Computed values

formula & symmetry & case & measured & functional & remark & result \\
\hline
body-centered cubic Ag & - & - & Ag (Fm-3m): volume = 16.87 Å³/atom (diffraction) & SevenNet-0 (machine-learned potential) & - & volume 18.1 Å³/atom \\
monoclinic W3Mo2Si10 (tungsten molybdenum silicide) & C2/m, No. 12 & - & - & GGA-PBEsol & - & density of states within about 0.4 eV of the Fermi level 0.125 states/eV per atom \\
β-Co & - & substitutional C impurity, site fraction 1/27 & - & PET-OMat-S (machine-learned potential) & - & substitution energy 2.08 eV \\
monoclinic Al5PAs3Sb & Cm, No. 8 & (010) surface plane, film thickness 8.1 Å & - & HSE06@PBE & - & ionization potential 5.71 eV \\
cubic intermetallic Sc4Al3Cu & Im-3m, No. 229 & - & - & GGA-PBE & - & density of states within about 0.4 eV of the Fermi level 0.682 states/eV per atom; shear modulus (Hill average) 41.48 GPa; Young's modulus (Hill average) 105.9 GPa; highest zone-centre vibration of the computed cell 343.9 cm⁻¹; Poisson's ratio (Hill average) 0.276 \\
cubic Sc3AlN4 (scandium aluminum nitride) & P-43m, No. 215 & neutral antisite Al on the Sc sublattice, 32-site supercell, all Δμ = 0 relative to the elemental phases & - & GGA-PBEsol & - & formation energy 0.73 eV \\
monoclinic BaCaSi4 (barium calcium silicide) & P2/m, No. 10 & substitutional Rb impurity at the Ba site, site fraction 1/4 & - & vdW-DF & - & density of states within about 0.4 eV of the Fermi level 0.196 states/eV per atom \\
trigonal Ti2CN & P-3m1, No. 164 & (10-10) surface plane, film thickness 5.2 Å & - & AM05 & doubtful: it includes the strain energy of another functional's geometry & surface energy 2.61 J/m2 \\
TlVC2 & R3m & neutral Tl vacancy, 28-atom cell, from the pure elements & - & BLYP & doubtful: it includes the strain energy of another functional's geometry & formation energy 1.46 eV \\
hexagonal BP & P6_3/mmc, No. 194 & isolated sheet, 2 ML & - & GGA-PBE & - & electron affinity 4.65 eV \\
cubic YB6 (yttrium boride) & Pm-3m, No. 221 & - & - & GGA-PBE & - & density of states within about 0.4 eV of the Fermi level 0.123 states/eV per atom \\
rhombohedral Ti2Pt2GeSi & R3m, No. 160 & (11-20) surface plane, film thickness 4.2 Å & - & GGA-PBE & - & theoretical band gap 0.00 eV \\